Co8RhPt (P4/m, No. 83); GAM; energy of formation: -0.01 eV per atom
N (P-1, No. 2), external pressure of 2 GPa; QSGW; calculated smallest direct gap: 13.76 eV [observed: N2 (Pa-3): optical gap 8.5 eV (film, 6 K, VUV absorption)]
RbIBr2 (R-3m); PBEsol; elastic Debye temperature: 100.5 K
ordered In0.5Al0.5Sb (P-4m2, No. 115), +1.6% isotropic strain within the (001) plane; MS0; energy relative to the unstrained cell: 3.529 meV/atom; mean in-plane stress, positive in tension: 1.078 GPa
ZrTiSe2Te2 (P3m1); rVV10; bulk modulus: 32 GPa
AgGeSeS2 (C2/m, No. 12), -1.5% isotropic strain within the (001) plane; r2SCAN+D3(BJ); volume: 22.7 Å³ per atom
CaCdSi2N4 (I-4, No. 82); RPA@r2SCAN; energy of formation: -1.00 eV per atom
Cd3Pt4In (I4/mmm, No. 139); r2SCAN (remark: without LO-TO splitting); top optical phonon: 179 cm⁻¹
LaAuZn2Sn (I4mm, No. 107), in the unit cell of SrAuZn2Sn; WC; density of states within about 0.2 eV of the Fermi level: 0.425 states/eV per atom
CaMg2Au3 (P4/mmm, No. 123); r2SCAN; lowest optical phonon at the zone centre (negative if imaginary): 52.58 cm⁻¹
AgAlO2 (Pna2_1, No. 33); HSE06; calculated band gap: 2.38 eV [observed: band gap 2.83 eV]
BaRhIrAl2 (I-4m2, No. 119); PBEsol; density of states within about 0.2 eV of the Fermi level: 0.271 states/eV per atom; shear modulus (Hill average): 41.84 GPa; Young's modulus (Hill average): 105.9 GPa; elastic constant C11: 160.2 GPa; elastic constant C12: 63.30 GPa; elastic constant C13: 44.52 GPa
Ta4N3 (I4/mmm, No. 139); HSE06; volume: 11.7 Å³ per atom
ScBiSbInO6 (R3, No. 146), external pressure of 4 GPa; DD-PBE0; calculated band gap: 4.21 eV
CsSrP (P4/nmm, No. 129); PBEsol; elastic constant C13: 14.22 GPa; elastic constant C33: 36.70 GPa; elastic constant C44: 4.26 GPa; Poisson's ratio (Hill average): 0.311; longitudinal speed of sound in a polycrystal: 2.950 km/s; transverse speed of sound in a polycrystal: 1.544 km/s
AuAgCl6 (R-3, No. 148), -1.5% biaxial strain parallel to (0001), zero out-of-plane strain; r2SCAN; energy relative to the unstrained cell: 1.423 meV/atom; mean in-plane stress, positive in tension: -0.661 GPa
Cu2TeCl6 (R-3, No. 148); r2SCAN+D3(BJ); calculated band gap: 1.65 eV
ordered Ba0.5Ca0.5Se (P6_3/mmc, No. 194), in the unit cell of BaCaS2; MACE-MPA-0+D3(BJ) (machine-learned potential); lowest optical phonon at the zone centre (negative if imaginary): 64.04 cm⁻¹
ordered In0.75Ga0.25P0.25Sb0.75 (R3m, No. 160), external pressure of 1.5 GPa; HSE06; volume: 30.2 Å³ per atom
BeZnSe2 (R3m), +3% uniaxial strain along [0001]; MACE-MPA-0 (machine-learned potential); volume: 21.0 Å³ per atom
Hg2ZnSeTe2 (Imm2), -3.6% uniaxial strain along [100]; PET-OMAD-S (machine-learned potential); lowest optical phonon at the zone centre (negative if imaginary): 13.24 cm⁻¹
HfAl2Mn3 (P4/mmm, No. 123); LDA (remark: doubtful: it relaxed to a cell whose proportions differ from the given one's by over 8%); net moment: 0.72 μB per atom
SrCaMgAsSb (Cmc2_1, No. 36); PBEsol (remark: without LO-TO splitting); top optical phonon: 271 cm⁻¹
Zn6S4SeTe (P3m1, No. 156); r2SCAN; hole mass (harmonic mean over directions): 0.325 m_e